PET-OMAD-S (machine-learned potential) predicts that MgPt8 (I4/mmm, #139) (remark: without LO-TO splitting) has a highest zone-center phonon of 300 cm⁻¹.
hybrid DFT (HSE06) predicts that a (11-20) slab of HfTi3C2As2 (P3m1, #156) (6.4-Å-thick slab) has a density of states within about 0.2 eV of the Fermi level of 0.453 states/eV per atom.
DFT-PBEsol gives Hf4CoBi2 (I4/mcm) a density of states within about 0.4 eV of the Fermi level of 0.757 states/eV per atom, a shear modulus (Hill average) of 56.30 GPa, a Young's modulus (Hill average) of 140.4 GPa, an elastic constant C11 of 156.4 GPa, an elastic constant C12 of 49.41 GPa and an elastic constant C13 of 56.90 GPa.
rMS-RPBEl predicts that a sheet of Sn2HfSiO6 (R3) (3 layers) (remark: doubtful) has an ionization energy of 4.5 eV.
DFT (LDA) gives a (11-20) slab of CdHgO2 (R-3m, #166) (7.0-Å-thick slab) a surface energy of 0.8 J/m².
PET-OMat-S (machine-learned potential) gives GdGa2 (P6/mmm, #191) a formation energy of -0.7 eV per atom. In experiments on it, the formation enthalpy is -218.4 kJ/mol, or -0.7545 eV/atom (high-temperature direct synthesis calorimetry).
rVV10 predicts that a sheet of In6Ga2TeSe7 (Cm) (1 layer) (remark: doubtful) has an electron affinity of 4.6 eV.
r²SCAN+D3(BJ)-ATM+SOC gives TeS2 (C2, #5) a volume of 28 Å³ per atom.
DFT-PBEsol predicts that Zn4CdS4Se (I-4, #82) has a calculated band gap of 1.6 eV.
AM05 predicts that Sb substituting for Ni in NiWO4 (P2/c) (1 in 4) (remark: not the ground state) has a net spin moment of the cell of 5 μB and a largest spin moment on one atom of 1.389 μB.
DFT-PBEsol gives In6CPN (P-1, #2) a volume of 19 Å³ per atom.
DFT-PBEsol predicts that the Ag_Zn defect in SrZnGa (P6_3/mmc, #194) (1 in every 8 substituted) (remark: doubtful: the k-mesh, or the interpolation on it, may be too coarse) has a lattice constant a of 4.529 Å and a lattice constant c of 8.089 Å.